Computed values

With PBE+rVV10L, we obtain for trigonal Ag2PdSn [P3m1] (on the lattice of Ag2CuSn) (remark: doubtful) a mean Fermi velocity of 8.003 10⁵ m/s. Calculations on hexagonal NaZn2 [P6/mmm] (at 16 GPa) with r²SCAN (remark: doubtful) yield a mean Fermi velocity of 10.30 10⁵ m/s. Calculations on InGaAsBi [P3m1] (on the lattice of InGaAsSb) with GGA-PBE yield a mean Fermi velocity of 3.365 10⁵ m/s. Calculations on orthorhombic Ru2CoAg [Pmmm] with LAK (remark: doubtful) yield a mean Fermi velocity of 4.510 10⁵ m/s. With r²SCAN, we obtain for half-Heusler ErNiSb [F-43m] (-2.25% biaxial strain in the (001) plane) a mean Fermi velocity of 1.138 10⁵ m/s and a largest spin moment on one atom of 2.892 μB. Calculations on orthorhombic Sn3Sb [Pmmm] with GGA-PBE (remark: doubtful) yield a mean Fermi velocity of 9.261 10⁵ m/s. Calculations on cubic TiTaRu2 [Fm-3m] (on the lattice of TiTaMo2) with GGA-PBE yield a mean Fermi velocity of 3.045 10⁵ m/s, a Drude plasma energy (mean over directions) of 4.508 eV and a resistivity times mean free path, ρλ (mean over directions) of 10.16 10⁻¹⁶ Ω m². Calculations on trigonal strontium disilicide [P-3m1] with GGA-PBEsol (remark: doubtful) yield a mean Fermi velocity of 6.230 10⁵ m/s. With GGA-PBE, we obtain for simple cubic germanium (remark: doubtful) a mean Fermi velocity of 13.94 10⁵ m/s. With rSCAN, we obtain for hcp Ni [P63/mmc] (remark: doubtful) a mean Fermi velocity of 2.133 10⁵ m/s. Calculations on trigonal Ni2NBr [P3m1] with PW91 (remark: doubtful) yield a mean Fermi velocity of 2.096 10⁵ m/s. Calculations on orthorhombic CaCuOSe [Pmmm] with SCAN yield a mean Fermi velocity of 6.462 10⁵ m/s. With TPSS, we obtain for MnFeNi [Imm2] (+2.4% biaxial strain in the (001) plane) (remark: doubtful) a mean Fermi velocity of 2.214 10⁵ m/s. Calculations on trigonal InSbNAs [P3m1] (on the lattice of InGaNAs) with GGA-PBE (remark: doubtful) yield a mean Fermi velocity of 5.343 10⁵ m/s. With GGA-PBEsol, we obtain for hexagonal HgAl3 [P-6m2] (remark: doubtful) a mean Fermi velocity of 10.68 10⁵ m/s. With GGA-PBE, we obtain for B2 AlRh a mean Fermi velocity of 4.872 10⁵ m/s, a shear modulus (Hill average) of 90.77 GPa, a Young's modulus (Hill average) of 235.8 GPa, an elastic constant C11 of 287.9 GPa, an elastic constant C12 of 149.4 GPa and an elastic constant C44 of 108.8 GPa. With revPBE, we obtain for hexagonal hafnium(III) nitride [P63/mmc] (+3.6% uniaxial strain along [0001], other dimensions held) (remark: doubtful) a mean Fermi velocity of 4.928 10⁵ m/s. With r²SCAN, we obtain for D03-ordered triiron aluminide a mean Fermi velocity of 3.009 10⁵ m/s and a largest spin moment on one atom of 2.574 μB. Measurements on it find an ordered moment of 2.18 μB (for Fe). Calculations on tetragonal CdSnS2 [P4mm] with LDA yield a mean Fermi velocity of 3.970 10⁵ m/s. With GGA-PBEsol, we obtain for hexagonal CdZn2 [P6/mmm] (remark: doubtful) a mean Fermi velocity of 12.71 10⁵ m/s. Calculations on B11 TiAu with r²SCAN (remark: doubtful) yield a mean Fermi velocity of 4.443 10⁵ m/s. With GGA-PBEsol, we obtain for L12 Ni3Ge a mean Fermi velocity of 1.649 10⁵ m/s. Calculations on orthorhombic ZnIn [Pmma] (on the lattice of MgZn) with BLYP (remark: doubtful) yield a mean Fermi velocity of 13.42 10⁵ m/s. Calculations on PtCoO2 [R-3m] with GGA-PBE yield a mean Fermi velocity of 5.372 10⁵ m/s. Calculations on Heusler TiFe2Sn [Fm-3m] (+1% biaxial strain in the (001) plane) with GGA-PBEsol yield a mean Fermi velocity of 1.808 10⁵ m/s, an energy relative to the unstrained cell of 2.781 meV/atom and a mean in-plane stress, positive in tension of 3.839 GPa. With GGA-PBEsol, we obtain for L12 TiPt3 [Pm-3m] a mean Fermi velocity of 2.774 10⁵ m/s, a Drude plasma energy (mean over directions) of 2.610 eV and a resistivity times mean free path, ρλ (mean over directions) of 32.49 10⁻¹⁶ Ω m². With GGA-PBEsol, we obtain for beta1-trinickel silicide (at 2.5 GPa) a mean Fermi velocity of 1.689 10⁵ m/s, a Drude plasma energy (mean over directions) of 1.857 eV and a resistivity times mean free path, ρλ (mean over directions) of 24.22 10⁻¹⁶ Ω m². With GGA-PBE, we obtain for NiGaZn2 [P4/mmm] (+1% biaxial strain in the (001) plane) (remark: doubtful) a mean Fermi velocity of 6.937 10⁵ m/s and an energy relative to the unstrained cell of 0.707 meV/atom. With PW91, we obtain for delafossite PdCoO2 [R-3m] (-1% uniaxial strain along [11-20]) a mean Fermi velocity of 4.576 10⁵ m/s. Calculations on hexagonal close-packed palladium with GGA-PBE (remark: doubtful) yield a mean Fermi velocity of 2.511 10⁵ m/s. With WC, we obtain for L12 TiPd3 [Pm-3m] a mean Fermi velocity of 2.508 10⁵ m/s, a shear modulus (Hill average) of 100.7 GPa, a Young's modulus (Hill average) of 260.3 GPa, an elastic constant C11 of 306.1 GPa, an elastic constant C12 of 159.3 GPa and an elastic constant C44 of 124.5 GPa. Calculations on MnPt3 [Pm-3m] (on the lattice of MnNi3) with LDA (VWN) (remark: doubtful) yield a mean Fermi velocity of 4.117 10⁵ m/s.